First-principles data

HSE predicts that a sheet of Ti2SeS3 has an ionization potential of 6.9 eV. DFT-LDA gives a two-dimensional structure of ordered W0.5Mo0.5SSe [Pm] (1 layer) (remark: doubtful) an ionization potential of 6.1 eV. HSEsol gives the (100) face of mercuric sulfate [Pmn2_1] (9.8 Å film) an ionization potential of 8.7 eV. GGA-PBE gives the (11-20) face of alumina [R-3] (7.3 Å film) an ionization potential of 7.3 eV. GGA-PBEsol gives a sheet of La2N2IBr (remark: doubtful) an ionization potential of 5.2 eV. GGA-PBE predicts that the (11-20) face of ordered Cd0.5Hg0.5Se0.5Te0.5 [P3m1] (6.7 Å film) has an ionization potential of 5.4 eV. Experiment gives GeS (orthorhombic (GeS-type, Pnma)) an ionisation energy of 5.7 eV (photoemission). r²SCAN+rVV10 gives a sheet of orthorhombic GeS [Pnma] (3 layers) an ionization potential of 5.1 eV. DFT-LDA gives the (010) face of GaPN2O [Cm] (17.6 Å film) an ionization potential of 7.5 eV. Measurements on AgCl (Fm-3m) find an ionisation energy of 6 eV (photoemission threshold). RPBE+D3 predicts that the (10-10) face of silver chloride [P6_3mc] (7.3 Å film) has an ionization potential of 6.1 eV. revTPSS predicts that the (10-10) face of hexagonal diamond silicon (10.0 Å film, hydrogen-capped) has an ionization potential of 4.6 eV. HSE06@PBE predicts that a two-dimensional structure of ordered BiSbSe0.5Te2.5 [C2/m] (1 layer) has an ionization potential of 5.4 eV. GGA-PBEsol gives the (11-20) face of Ga2InAsSb2 [P3m1] (6.5 Å film) an ionization potential of 4.7 eV.